Calculated properties

Experiment gives CH4N2O (P-421m) at ambient pressure an optical gap of 6.18 eV (optical data).
Q: What does GW (G₀W₀@HSE06) give for urea (CH4N2O) (space group P-421m) (at 2 GPa)?
A: The computed bandgap energy is 8.5 eV.

Task: estimate the vdW-DF-C09 result for Li8Pb (space group I4/mmm).
Answer: heat of formation -0.1 eV/atom

Task: estimate the MACE-MPA-0 (machine-learned potential) result for ZrFeNi6 (space group P4/mmm).
Answer: G_Hill 84.60 GPa, Young's modulus E in the Hill approximation 221.2 GPa, elastic modulus C11 310.2 GPa, elastic modulus C12 120.9 GPa, elastic modulus C13 151.5 GPa and elastic modulus C33 257.8 GPa

Q: What does PBEsol give for Ge4Si5C3 (space group P3m1) (biaxial ε∥ = -0.8%, (0001) plane)?
A: The computed bandgap energy is 0.0 eV.